First-principles data

Crystal, Symmetry, measured, Functional, Result
Ba4CaMo3O12, Immm, -, r²SCAN+U, electric field gradient (EFG) Vzz at barium nuclei 4.39 ×10²¹ V/m²; EFG asymmetry (Ba) 0.52; Ba quadrupolar coupling constant CQ (absolute value) 25.0 MHz; Ba NQR frequency ν_NQR (highest line) 13.1 MHz; electric field gradient (EFG) Vzz at calcium nuclei -2.47 ×10²¹ V/m²; EFG asymmetry (Ca) 0.50
FrIrO3, P63/mmc, -, r2SCAN, cell volume per atom 18.9 Å^3/atom
LaZn₂P₂, No. 164, -, r2SCAN, R(450 nm) 41 %; R(550 nm) 35 %; R(633 nm) 31 %; R(650 nm) 30 %
La₂Cu₄AgSn₃, No. 115, -, r2SCAN, electric field gradient (EFG) Vzz at lanthanum nuclei 3.37 ×10²¹ V/m²; EFG asymmetry (La) 0.81; La quadrupolar coupling constant CQ (absolute value) 16.8 MHz; La NQR frequency ν_NQR (highest line) 3.34 MHz; electric field gradient (EFG) Vzz at silver nuclei 10.1 ×10²¹ V/m²; EFG asymmetry (Ag) 0.00
Ba₂Pt₄GaSn₃, No. 115, -, r2SCAN, real permittivity ε′ at 633 nm -9.5; Im(ε) at 633 nm 16
Pd₃As₂, No. 72, -, r2SCAN, cell volume per atom 16.7 Å^3/atom
CaCuTeF, No. 129, -, r2SCAN, Ca–F nearest-neighbor distance 2.38 angstrom; Cu–Te nearest-neighbor distance 2.65 angstrom
TiV₂Se₆, No. 12, -, r²SCAN+rVV10, μ_Ti 0.08 μ_B; μ_V 1.24 μ_B
CaH4C4O6, C2221, -, r2SCAN, distance to the convex hull 137 meV/atom; cohesion energy 5.16 eV per atom; density 2.29 g/cm^3
Ca₄Cu₅Sn₃, No. 8, -, r2SCAN, number of 3d electrons per copper atom in filled states 9.8; DOS-weighted average of E − EF over occupied Cu 3d states -2.98 eV; number of 5s electrons per tin atom in filled states 1.6; DOS-weighted average of E − EF over occupied Sn 5s states -7.64 eV; number of 5p electrons per tin atom in filled states 3.8; DOS-weighted average of E − EF over occupied Sn 5p states -2.54 eV
URu₂Rh, No. 123, -, r2SCAN, unscreened Drude plasma energy 5.63 eV; unscreened plasma energy (minimum over polarisation directions) 5.25 eV; lowest bulk plasmon energy 11.75 eV; plasmonic quality factor −ε1/ε2 at 633 nm 0.01; solar absorptance of an opaque sample 35 %; visible light transmittance of a 10 nm film 12 %
LaY3In4, Pmma, -, r2SCAN, plasma energy 2.89 eV; square root of the mean-square Fermi velocity 4.33 ×10⁵ m/s; ρ0λ product 30.5 ×10⁻¹⁶ Ω m²; smallest intraband plasma frequency 2.74 eV; ħω_p (max) 3.11 eV; product of resistivity and electron mean free path along the most favourable axis 26.7 ×10⁻¹⁶ Ω m²
BaMgF₄, No. 36, optical gap 9.5 eV (absorption onset from transmission and excitation spectra), HSE06, calculated VBM–CBM gap 9.31 eV
FePdCl₆, No. 15, -, r²SCAN+U+rVV10, intralayer electron effective mass 11 m_0; conduction-band density-of-states effective mass 11 m_0; conduction band effective density of states Nc at 300 K 9.1e+20 cm⁻³; separation between the lowest conduction band and the next one of the same spin 0.00 eV; effective mass of a hole (m*h) 23 m_0; in-plane hole effective mass 24 m_0
RuIrGa2, P4/mmm, -, r2SCAN, unscreened Drude plasma energy 6.38 eV; unscreened plasma energy (minimum over polarisation directions) 6.17 eV; lowest bulk plasmon energy 19.76 eV; solar absorptance of an opaque sample 43 %; visible light transmittance of a 10 nm film 37 %; energy width ΔE of the hyperbolic window 0.00 eV
HfZr₈Co₂, No. 2, -, r2SCAN, product of resistivity and electron mean free path along the least favourable axis 29.7 ×10⁻¹⁶ Ω m²